Calculated properties

CsMnSb (space group P4/nmm, No. 129) by r²SCAN+rVV10 => computed smallest direct gap 0.946 eV
ZrTaW2C4 (space group C2/m), at 1.5 GPa by optB88-vdW => density of states within about 0.2 eV of the Fermi level 0.245 states/eV per atom
Ru2Ge (space group P-62m) by HSE06 => volume 14.0 Å³/atom
Co2Ga2IrNi3 (space group P-4m2, No. 115), +0.75% (001) biaxial strain by PBEsol => volume 11.6 Å³/atom
MnNiPdPt (space group P2/m, No. 10) by r²SCAN => density 12.34 g/cm³, mean distance to the nearest neighbour 2.658 Å, lattice constant a 4.529 Å, lattice constant b 2.785 Å, lattice constant c 4.685 Å, β of the conventional cell 109.0 °
Ca2TeF2 (space group P-3m1), -1% biaxial strain in the (11-20) plane by r²SCAN+SOC => mean electron mass 0.55 m_e
CoSSeTi3Zr3 (space group P-6, No. 174) by r²SCAN => energy of formation -0.87 eV/atom
ClF6K (space group R-3m, No. 166), -0.8% (11-20) biaxial strain by r²SCAN (remark: doubtful) => hole mass (harmonic mean over directions) 4.077 m_e
AlLiS2 (space group I-42d, No. 122) by LDA (remark: without LO-TO splitting) => top optical phonon 449 cm-1
CCuNO (space group P2_1/m, No. 11), +1.5% biaxial strain in (001), no Poisson relaxation by G0W0+BSE => binding energy of the lowest direct exciton 1.398 eV, energy of the lowest bright exciton 4.333 eV, refractive index at 589 nm with excitons 1.905
Hf2S5SnTe (space group P3m1, No. 156), +4.5% biaxial strain in (0001), no Poisson relaxation by r²SCAN (remark: doubtful: the average over energy may be far from the value at the Fermi level itself, and can even change the other way) => density of states within about 0.2 eV of the Fermi level 0.058 states/eV per atom
Be3Mn4S6Se (space group R3m, No. 160) by PBEsol => energy of formation -0.59 eV/atom
Mg2As2O7 (space group P-1) by HSE06+BSE => binding energy of the lowest direct exciton 1.126 eV, energy of the lowest bright exciton 4.263 eV, onset of strong absorption (10 per μm) 4.373 eV, reflectance at 589 nm 8.014 %, refractive index at 589 nm 1.790
Hf2NSc (space group P6_3/mmc, No. 194), +3% (10-10) biaxial strain by AM05 => computed band gap 0.00 eV
AlPbZnZr (space group Pmmm, No. 47), -1.6% (001) biaxial strain by PBEsol => volume 18.9 Å³/atom
C2CrLa (space group Amm2, No. 38), at 8 GPa by HSE06 => net moment 0.43 μB/atom
Al5CoFe4 (space group P4/mmm, No. 123) by LDA => density of states within about 0.2 eV of the Fermi level 0.949 states/eV per atom, spin polarisation near the Fermi level -50.90 %, largest spin moment on one atom 0.615 μB
As3Ga5NSb (space group R3m, No. 160) by PBEsol => energy of formation -0.10 eV/atom
HfNi2Si2 (space group I4/mmm, No. 139), uniaxial strain ∥ [100]: -1.5% by PET-OMat-S (machine-learned potential) => volume 13.5 Å³/atom
AgGaSTe (space group Ima2, No. 46), at 4.5 GPa by PET-OMat-S (machine-learned potential) => volume 22.2 Å³/atom
CoFe3Mn2 (space group C2/m, No. 12), -1.6% (001) biaxial strain by CHGNet 0.3.0 (machine-learned potential) => energy relative to the unstrained cell 3.996 meV/atom, mean in-plane stress, positive in tension -3.940 GPa
Au2Bi2NaRb3 (space group Pm, No. 6) by PBEsol => volume 35.2 Å³/atom
zinc-blende BN, -2% (111) biaxial strain by PBE0 => computed smallest direct gap 10.88 eV; vs expt.: BN (hexagonal (h-BN), P63/mmc): smallest direct gap = 6.4 eV (film, 300 K, photocurrent spectroscopy)
Au3CuIn3Pt3 (space group P3m1, No. 156) by PBEsol => density 14.22 g/cm³, mean distance to the nearest neighbour 2.671 Å, lattice constant a 4.416 Å, lattice constant c 10.96 Å, mean distance from the Pt site to its 11 nearest neighbours 2.825 Å